First-principles data

ordered Mg₀.₂₅Zn₀.₇₅S (space group No. 156), ε_biax = -0.75% in the (0001) plane by DFT (PBEsol) => lattice constant a 3.803 Å, lattice constant c 12.65 Å, density 3.654 g/cm³, mean distance to the nearest neighbour 2.327 Å, shortest distance from Mg to its first shell of neighbours 2.385 Å, longest distance from Mg to its first shell of neighbours 2.452 Å
SnGeSi2O8 (space group Pm) by r2SCAN meta-GGA => volume 9 Å³ per atom
ordered Hf₀.₆Ti₀.₄N (space group No. 166), uniaxially strained by +1% along [11-20] by DFT (PBE) => lattice constant c 38.11 Å, density 10.58 g/cm³, mean distance to the nearest neighbour 2.203 Å, shortest distance from Ti to its first shell of neighbours 2.174 Å, longest distance from Ti to its first shell of neighbours 2.205 Å, mean transverse strain -0.252 %
yttrium tantalate (space group No. 115) by DFT (PBEsol) => volume 11 Å³ per atom; vs expt.: YTaO4 (P2/c): volume 12.21 Å³/atom (diffraction)
TiZrGe (space group No. 63), ε_biax = -1.2% in the (001) plane by DFT (PBEsol) => density of states at the Fermi level 1.224 states/eV per atom, energy relative to the unstrained cell 4.623 meV/atom, mean in-plane stress, positive in tension -3.375 GPa
C54-titanium disilicide, uniaxially strained by -1.2% along [100] by PET-OMAD-S (machine-learned potential) => energy relative to the unstrained cell 1.857 meV/atom, uniaxial stress, positive in tension -3.639 GPa
LiMg₆GaO₈ (space group No. 123), uniaxially strained by +2% along [110] by vdW-DF-cx => computed smallest direct gap 2.691 eV
SbBN2 (space group P-3m1) by DFT-LDA (remark: doubtful: it includes the strain energy of another functional's geometry) => formation energy 0.2 eV per atom